Simulation summary

According to DFT (PBEsol), I_Te (site 2 of 4) in a sheet of BiSbSeTe2 (1 in every 8 substituted) (remark: doubtful) has a total spin magnetic moment of the cell of 0.243 μB and a max. atomic spin moment ms of 0.018 μB.
According to vdW-DF-C09, Ga_C in BC8 carbon (1 in every 32 substituted) (remark: doubtful: it includes the strain energy of another functional's geometry) has a substitutional energy of 6.33 eV.
According to PBE+D3, a (010)-oriented GeSi2N4 surface [P2_1/m, No. 11] (film 5.9 angstroms in thickness) has a CBM depth below vacuum of 4.41 eV.
According to PBE+D3(BJ), the (11-20) surface of Ga2NP [R3m] (7.1 Å film) has an ionization potential (IP) of 5.33 eV.
According to DFT (PBEsol), a (100)-oriented ordered Ge0.5Si0.5O2 surface [Cmmm, No. 65] (film 12.1 angstroms in thickness) has a surface energy per unit area of 1.23 J/m^2.
According to DFT (PBE), a (110)-oriented RuNiGe2 surface [P4/mmm, No. 123] (film 8.6 angstroms in thickness) has a vacuum work function of 4.58 eV.
According to DFT (PBEsol), a (100)-oriented TiNbGeSi3 surface [C2, No. 5] (film 8.4 angstroms in thickness) has a mean density of states in a window of roughly ±0.2 eV centred on EF of 0.593 states/eV per atom.
As measured, ScAlO3 (Pnma) has a volume of 9.30 Å³/atom (293 K, diffraction). At the rigid-ion Morse (force field) level, scandium orthoaluminate [C2/m, No. 12] shows a mean atomic volume of 10.4 Å³/atom.
According to DFT (r2SCAN), Te_I (site 1 of 6) in AgCu5I6 [Pm, No. 6] (doped with 16.7% tellurium) has a computed largest spacing between adjacent energy levels near the Fermi level of 1.342 eV and a computed HOMO-LUMO gap of 0.000 eV.
In the lab, RbI (Fm-3m) shows an ionisation energy of 7.3 eV (photoemission threshold). According to hybrid DFT (HSE06), a (110)-oriented B2 rubidium iodide surface (film 15.4 angstroms in thickness) has an ionization potential (IP) of 5.62 eV.
At the DFT (PBEsol) level, a (100)-oriented Pb3SSe2 surface [Immm, No. 71] (film 6.4 angstroms in thickness) shows a surface energy per unit area of 0.62 J/m^2.
According to DFT (PBE), a neutral O vacancy (site 7 of 8) in MgCd3Zn4O8 [P3m1] (48-atom cell, from the pure elements) has a defect formation enthalpy ΔHf of 4.42 eV.
At the HSE06@PBE level, a (11-20)-oriented CdAl2HfO6 surface [P-3m1, No. 164] (film 6.8 angstroms in thickness) shows an ionization potential (IP) of 6.74 eV.
At the EAM (force field) level, Ti2TaMo3 [Cmmm, No. 65] shows a G_Hill of 79.19 GPa and a VRH-averaged elastic modulus E of 208.2 GPa.
According to DFT (LDA), an atomically thin sheet of ordered In0.5Ga0.5S [P-3m1, No. 164] (1 layer thick) (remark: doubtful) has a CBM depth below vacuum of 4.87 eV.
At the MACE-MPA-0 (machine-learned potential) level, the (100) surface of TaMo2 [Fmmm] (6.3 Å film) shows a surface energy per unit area of 3.34 J/m^2.
At the rev-vdW-DF2 level, an atomically thin sheet of SnPt2S6 [C2/m, No. 12] (2L) shows an ionization potential (IP) of 6.25 eV.
At the PET-OMat-S (machine-learned potential) level, a (100)-oriented orthorhombic Ag3Sn surface (film 12.2 angstroms in thickness) shows a surface energy per unit area of 0.54 J/m^2.
According to DFT (PBEsol), neutral H_i in MgPb2SSe2 [P-3m1, No. 164] (24-atom cell, chemical potentials of the pure elements) (remark: doubtful: it includes the strain energy of another functional's geometry) has a defect formation enthalpy ΔHf of 1.40 eV.
According to MACE-MPA-0 (machine-learned potential), C_N in trigermanium tetranitride [I-43d, No. 220] (1 in every 16 substituted) has a substitutional energy of 2.12 eV.
According to DFT (r2SCAN), neutral V_N (next to 6 Ti) in Hf2Ti3CN4 [R-3m, No. 166] (supercell size: 40 atoms) has a mean radial displacement of the defect's first coordination shell (positive outward) of 0.086 Å and a maximum atomic displacement in the host lattice of 0.087 Å.
According to DFT (PBEsol), a (100)-oriented In2GaSb2As surface [Imm2, No. 44] (film 8.8 angstroms in thickness) has a CBM depth below vacuum of 3.87 eV.
At the DFT (PBE) level, a (110)-oriented BeFeCoSi surface [F-43m, No. 216] (film 3.8 angstroms in thickness) (remark: doubtful: it includes the strain energy of another functional's geometry) shows a surface energy per unit area of 2.92 J/m^2.
According to DFT (PBEsol), lanthanum orthotantalate [P2/c, No. 13] has a computed energy band gap of 3.91 eV.